{"formula": "Sc5InN6", "sg": "C2/m", "xc": "SevenNet-0 (machine-learned potential)", "VRH shear modulus G [GPa]": 102.1, "Hill Young's modulus E_H [GPa]": 260.0, "Hill-averaged Poisson ratio": 0.273, "speed of sound (longitudinal, polycrystalline) [km s⁻¹]": 8.079, "S-wave velocity of the polycrystalline material [km s⁻¹]": 4.514, "Debye temperature derived from elastic moduli [K]": 659.0}
{"formula": "galena (PbS)", "sg": "Fm-3m", "xc": "PET-OMat-S (machine-learned potential)", "VRH shear modulus G [GPa]": 26.30, "Hill Young's modulus E_H [GPa]": 66.95, "elastic stiffness c11 [GPa]": 121.0, "elastic stiffness c12 [GPa]": 13.17, "elastic stiffness c44 [GPa]": 15.54, "Hill-averaged Poisson ratio": 0.273, "experiment": "shear modulus 31.9 GPa (295 K, Voigt-Reuss-Hill average of measured elastic constants), Young's modulus 70.2 GPa (300 K, ultrasonic pulse-echo), C11 127 GPa (galena, single crystal, 298 K), C12 29.8 GPa (galena, single crystal, 298 K), C44 24.8 GPa (galena, single crystal, 298 K), Poisson's ratio 0.28 (galena, isotropic mean value for mineral)"}
{"formula": "TaNbAs2Sb2", "sg": "Cm", "xc": "PET-OMat-S (machine-learned potential)", "VRH shear modulus G [GPa]": 67.34, "Hill Young's modulus E_H [GPa]": 166.5, "highest zone-center phonon frequency of the computed cell [cm^-1]": 253.7}
{"formula": "LuAlGa2O6", "sg": "Cm", "xc": "MACE-MPA-0+D3(BJ) (machine-learned potential)", "VRH shear modulus G [GPa]": 59.32, "Hill Young's modulus E_H [GPa]": 156.0, "highest zone-center phonon frequency of the computed cell [cm^-1]": 700.5, "mixing energy relative to LuGa3O6 and LuAl3O6 in the Cm structure [meV/atom]": 6.070, "Hill-averaged Poisson ratio": 0.315, "speed of sound (longitudinal, polycrystalline) [km s⁻¹]": 5.852}
{"formula": "LuInScAlO6", "sg": "R3", "xc": "MACE-MPA-0 (machine-learned potential)", "VRH shear modulus G [GPa]": 78.83, "Hill Young's modulus E_H [GPa]": 204.5, "elastic stiffness c11 [GPa]": 298.8, "elastic stiffness c12 [GPa]": 144.9, "elastic stiffness c13 [GPa]": 100.4, "elastic stiffness c33 [GPa]": 241.0}
{"formula": "Co2Cu3", "sg": "R-3m", "xc": "EAM (force field)", "VRH shear modulus G [GPa]": 57.96, "Hill Young's modulus E_H [GPa]": 152.1, "elastic stiffness c11 [GPa]": 241.8, "elastic stiffness c12 [GPa]": 98.42, "elastic stiffness c13 [GPa]": 71.71, "elastic stiffness c33 [GPa]": 247.7}
{"formula": "La2BiGaBr3", "sg": "P4/mmm", "xc": "PET-OMAD-S (machine-learned potential)", "VRH shear modulus G [GPa]": 15.42, "Hill Young's modulus E_H [GPa]": 41.34, "highest zone-center phonon frequency of the computed cell [cm^-1]": 161.8, "Hill-averaged Poisson ratio": 0.340}
{"formula": "Bi2Sc2S3Te3", "sg": "Cm", "xc": "PET-OMat-S+D3(BJ) (machine-learned potential)", "VRH shear modulus G [GPa]": 23.99, "Hill Young's modulus E_H [GPa]": 59.10, "highest zone-center phonon frequency of the computed cell [cm^-1]": 275.4}
{"formula": "Ni3ZnPt2", "sg": "C2/m", "xc": "PET-OMat-S (machine-learned potential)", "VRH shear modulus G [GPa]": 68.52, "Hill Young's modulus E_H [GPa]": 184.3, "highest zone-center phonon frequency of the computed cell [cm^-1]": 234.3, "Hill-averaged Poisson ratio": 0.345, "speed of sound (longitudinal, polycrystalline) [km s⁻¹]": 4.629, "S-wave velocity of the polycrystalline material [km s⁻¹]": 2.252}
{"formula": "InBNP", "sg": "R3m", "xc": "DFT (PBE)", "VRH shear modulus G [GPa]": 73.21, "Hill Young's modulus E_H [GPa]": 183.6, "elastic stiffness c11 [GPa]": 230.4, "elastic stiffness c12 [GPa]": 62.30, "elastic stiffness c13 [GPa]": 55.97, "elastic stiffness c33 [GPa]": 319.4}
{"formula": "NiAgCu2", "sg": "P21/m", "xc": "MACE-MPA-0 (machine-learned potential)", "VRH shear modulus G [GPa]": 47.24, "Hill Young's modulus E_H [GPa]": 126.0, "Hill-averaged Poisson ratio": 0.334, "speed of sound (longitudinal, polycrystalline) [km s⁻¹]": 4.561, "S-wave velocity of the polycrystalline material [km s⁻¹]": 2.277, "Debye temperature derived from elastic moduli [K]": 320.4}
{"formula": "Mg2CdCl6", "sg": "P-31m", "xc": "PBEsol+D3(BJ)", "VRH shear modulus G [GPa]": 13.48, "Hill Young's modulus E_H [GPa]": 34.43, "highest zone-center phonon frequency of the computed cell [cm^-1]": 322.2, "Hill-averaged Poisson ratio": 0.277}
{"formula": "Y2ScAlN4", "sg": "R-3m", "xc": "SevenNet-0 (machine-learned potential)", "VRH shear modulus G [GPa]": 84.21, "Hill Young's modulus E_H [GPa]": 220.6, "elastic stiffness c11 [GPa]": 296.4, "elastic stiffness c12 [GPa]": 155.4, "elastic stiffness c13 [GPa]": 126.8, "elastic stiffness c33 [GPa]": 331.3}
{"formula": "ZrTiSiGe", "sg": "P21/m", "xc": "PET-MAD-S 1.6 (machine-learned potential)", "VRH shear modulus G [GPa]": 75.29, "Hill Young's modulus E_H [GPa]": 188.4}
{"formula": "GaBNP", "sg": "Pmn21", "xc": "PET-OMat-S (machine-learned potential)", "VRH shear modulus G [GPa]": 117.0, "Hill Young's modulus E_H [GPa]": 279.0, "Hill-averaged Poisson ratio": 0.193, "Vickers hardness (empirical model) [GPa]": 17.66, "speed of sound (longitudinal, polycrystalline) [km s⁻¹]": 8.379, "S-wave velocity of the polycrystalline material [km s⁻¹]": 5.169}
{"formula": "Sr3Ti2RuO9", "sg": "P-3m1", "xc": "MACE-MPA-0 (machine-learned potential)", "VRH shear modulus G [GPa]": 81.43, "Hill Young's modulus E_H [GPa]": 209.9, "elastic stiffness c11 [GPa]": 274.2, "elastic stiffness c12 [GPa]": 111.2, "elastic stiffness c13 [GPa]": 112.6, "elastic stiffness c33 [GPa]": 271.0}
{"formula": "Hf2SSe2Te", "sg": "P3m1", "xc": "PBE+D3(BJ)", "VRH shear modulus G [GPa]": 24.37, "Hill Young's modulus E_H [GPa]": 58.78, "elastic stiffness c11 [GPa]": 100.2, "elastic stiffness c12 [GPa]": 16.92, "elastic stiffness c13 [GPa]": 10.13, "elastic stiffness c33 [GPa]": 46.57}
{"formula": "Mg2AgLa", "sg": "Fm-3m", "xc": "PET-OMAD-S (machine-learned potential)", "VRH shear modulus G [GPa]": 6.98, "Hill Young's modulus E_H [GPa]": 19.85, "elastic stiffness c11 [GPa]": 50.23, "elastic stiffness c12 [GPa]": 39.21, "elastic stiffness c44 [GPa]": 8.17, "highest zone-center phonon frequency of the computed cell [cm^-1]": 215.4}
{"formula": "HfNbAl6", "sg": "C2/m", "xc": "PET-MAD-S 1.6 (machine-learned potential)", "VRH shear modulus G [GPa]": 98.04, "Hill Young's modulus E_H [GPa]": 229.4}
{"formula": "HfTi2N3", "sg": "P-3m1", "xc": "MACE-MPA-0 (machine-learned potential)", "VRH shear modulus G [GPa]": 150.0, "Hill Young's modulus E_H [GPa]": 376.1, "elastic stiffness c11 [GPa]": 454.3, "elastic stiffness c12 [GPa]": 150.0, "elastic stiffness c13 [GPa]": 165.8, "elastic stiffness c33 [GPa]": 422.1}
{"formula": "CeFeNiSi", "sg": "Cmcm", "xc": "PET-OMat-S (machine-learned potential)", "VRH shear modulus G [GPa]": 34.25, "Hill Young's modulus E_H [GPa]": 93.79}
{"formula": "Hg2ZnTe3", "sg": "Imm2", "xc": "PBEsol+D3", "VRH shear modulus G [GPa]": 17.99, "Hill Young's modulus E_H [GPa]": 48.89, "Hill-averaged Poisson ratio": 0.359, "speed of sound (longitudinal, polycrystalline) [km s⁻¹]": 3.264, "S-wave velocity of the polycrystalline material [km s⁻¹]": 1.533, "Debye temperature derived from elastic moduli [K]": 164.1}
{"formula": "In3Al2GaZn3O12", "sg": "Cm", "xc": "MACE-MPA-0 (machine-learned potential)", "VRH shear modulus G [GPa]": 58.63, "Hill Young's modulus E_H [GPa]": 156.4, "highest zone-center phonon frequency of the computed cell [cm^-1]": 619.6, "mixing energy relative to InGaZnO4 and InAlZnO4 in the R3m structure [meV/atom]": -2.131}
{"formula": "Te", "sg": "C2", "xc": "DFT-LDA", "VRH shear modulus G [GPa]": 23.48, "Hill Young's modulus E_H [GPa]": 58.68, "Hill-averaged Poisson ratio": 0.249, "experiment": "Te (P3121): shear modulus 16.7 GPa (polycrystal, 298 K), Young's modulus 41 GPa; Te (hexagonal, P3121): Poisson's ratio 0.33"}
{"formula": "Tl6TaNbSe8", "sg": "P-43m", "xc": "PET-MAD-S 1.6 (machine-learned potential)", "VRH shear modulus G [GPa]": 5.98, "Hill Young's modulus E_H [GPa]": 16.45, "highest zone-center phonon frequency of the computed cell [cm^-1]": 308.6, "mixing energy relative to Tl3NbSe4 and Tl3TaSe4 in the I-43m structure [meV/atom]": -0.035, "Hill-averaged Poisson ratio": 0.376, "speed of sound (longitudinal, polycrystalline) [km s⁻¹]": 2.077}
{"formula": "Cd2HgSeTe2", "sg": "P3m1", "xc": "Stillinger-Weber (force field)", "VRH shear modulus G [GPa]": 20.43, "Hill Young's modulus E_H [GPa]": 53.37, "elastic stiffness c11 [GPa]": 75.29, "elastic stiffness c12 [GPa]": 32.15, "elastic stiffness c13 [GPa]": 29.75, "elastic stiffness c33 [GPa]": 78.91}
{"formula": "Sn2GeSi", "sg": "R3m", "xc": "MACE-MPA-0 (machine-learned potential)", "VRH shear modulus G [GPa]": 23.46, "Hill Young's modulus E_H [GPa]": 62.48, "elastic stiffness c11 [GPa]": 97.00, "elastic stiffness c12 [GPa]": 46.80, "elastic stiffness c13 [GPa]": 42.28, "elastic stiffness c33 [GPa]": 101.0}
{"formula": "Sn2GeSi5", "sg": "Amm2", "xc": "r2SCAN meta-GGA", "VRH shear modulus G [GPa]": 51.64, "Hill Young's modulus E_H [GPa]": 126.3, "mixing energy relative to Ge3Si5 and Sn3Si5 in the Amm2 structure [meV/atom]": -16.46, "Hill-averaged Poisson ratio": 0.223, "Vickers hardness (empirical model) [GPa]": 7.797, "speed of sound (longitudinal, polycrystalline) [km s⁻¹]": 6.062}
{"formula": "L12 FeNi3", "sg": "Pm-3m", "xc": "EAM (force field)", "VRH shear modulus G [GPa]": 69.89, "Hill Young's modulus E_H [GPa]": 182.9, "elastic stiffness c11 [GPa]": 202.1, "elastic stiffness c12 [GPa]": 137.8, "elastic stiffness c44 [GPa]": 116.8, "Hill-averaged Poisson ratio": 0.308, "experiment": "C11 246 GPa (298 K), C12 148 GPa (298 K), C44 124 GPa (298 K)"}
{"formula": "Li2Ag2Sn2Sb3As", "sg": "Fmm2", "xc": "PET-OMat-S (machine-learned potential)", "VRH shear modulus G [GPa]": 13.35, "Hill Young's modulus E_H [GPa]": 36.01, "highest zone-center phonon frequency of the computed cell [cm^-1]": 249.1, "mixing energy relative to LiAgSnSb2 and LiAgSnAs2 in the P-4m2 structure [meV/atom]": 2.989}
{"formula": "Ga4Sb3As", "sg": "P-43m", "xc": "DFT (PBEsol)", "VRH shear modulus G [GPa]": 32.42, "Hill Young's modulus E_H [GPa]": 81.58, "mixing energy relative to GaSb and GaAs in the F-43m structure [meV/atom]": 19.55, "Hill-averaged Poisson ratio": 0.258, "Vickers hardness (empirical model) [GPa]": 4.895, "speed of sound (longitudinal, polycrystalline) [km s⁻¹]": 4.252}
{"formula": "Y2CdP2Br2", "sg": "R3m", "xc": "DFT (PBEsol)", "VRH shear modulus G [GPa]": 9.35, "Hill Young's modulus E_H [GPa]": 25.98, "elastic stiffness c11 [GPa]": 66.10, "elastic stiffness c12 [GPa]": 43.79}